Computed values

Crystal & Symmetry & System & experiment & Functional & Remark & Average volume per atom [A^3/atom] \\
\hline
C49 hafnium digermanide & - & - & volume 18.03 Å³/atom (diffraction) & r2SCAN & - & 17.7 \\
In$_{2}$GaAlN$_{4}$ & Amm2 & +0.5% uniaxial deformation along [100] & - & revTPSS & - & 13.3 \\
Sn5Ge3O8 & I4mm & - & - & r2SCAN & - & 16.4 \\
CrCoFe$_{6}$Pt$_{2}$Ni$_{6}$ & Cm & - & - & r2SCAN & doubtful & 12.1 \\
CIN & Pmmn & - & - & r²SCAN+D3(BJ) & - & 26.5 \\
MnCuZn$_{6}$ & Fm-3m & - & - & MACE-MPA-0 (machine-learned potential) & not the ground state & 13.9 \\
copper peroxide (CuO$_{2}$) & P4$_{2}$/mnm & - & CuO2 (Fmmm): volume 18.93 Å³/atom (diffraction) & rev-vdW-DF2 & - & 9.6 \\
Ta$_{6}$MoW$_{4}$Fe & Imm2 & - & - & HSE06 & - & 16.3 \\
In$_{2}$GaAlAs$_{4}$ & R3m & - & - & PET-OMAD-S+D3(BJ) (machine-learned potential) & - & 24.7 \\
Mg4CuS5 & Immm & - & - & PBEsol & - & 16.7 \\
ditungsten pentoxide (W$_{2}$O$_{5}$) & C2/c & under biaxial strain of -3% in the (001) plane & - & r2SCAN & - & 11.4 \\
In$_{4}$HgTe$_{3}$ & P2/c & - & - & r2SCAN & - & 30.1 \\
Bi$_{2}$GaS$_{4}$I & C2/m & - & - & r2SCAN & - & 27.0 \\
In$_{3}$GaAs$_{2}$Sb$_{2}$ & Pmm2 & under biaxial strain of -1.5% in the (001) plane & - & GAM & - & 32.4 \\
Ge$_{4}$Si$_{7}$C & P3m1 & under biaxial strain of -1.5% in the (0001) plane & - & PBEsol & - & 18.9 \\
SnReMoS$_{6}$ & P3m1 & - & - & r²SCAN+rVV10 & - & 19.6 \\
In$_{3}$Se$_{2}$S & P3m1 & under an applied pressure of 1.5 GPa & - & HSE06+D3 & - & 27.3 \\
LaAl$_{4}$ScO$_{9}$ & Cm & - & - & PBEsol & - & 10.6 \\
PtCu$_{3}$ & Pm-3m & -1.5% uniaxial deformation along [110] & - & HSE06 & - & 12.8 \\
CaCoRuGe2 & F222 & F222 order & - & SevenNet-0 (machine-learned potential) & - & 17.6 \\
Cd4SnTe5 & R-3m & - & - & r2SCAN & - & 28.8 \\
C$_{7}$H$_{6}$ClNO$_{4}$S & P-1 & -1% uniaxial deformation along [001] & unstrained C7H6ClNO4S (P-1): volume 11.39 Å³/atom (298 K, diffraction) & PET-OMat-S+D3(BJ) (machine-learned potential) & - & 10.8 \\
C$_{2}$N$_{4}$O$_{4}$S$_{3}$ & C2/c & under an applied pressure of 1.5 GPa & C2N4O4S3 (C2/c) at ambient pressure: volume 15.61 Å³/atom (293 K, diffraction) & rVV10 & - & 13.8 \\
Y4SeTe2 & R-3m & - & - & PBEsol & - & 27.8 \\